Simulation summary

Q: What does r2SCAN0 give for Ag8 Bi7 F32 Nb1 [I4/mmm]?
A: The E$_{form}$ is -2.21 eV atom⁻¹.

Q: What does r²SCAN give for InS [I4/mmm]?
A: The calculated band-gap energy is 0.31 eV.
In experiments on InS (Pnnm), the band gap is 1.9 eV (single crystal, 300 K, optical measurements).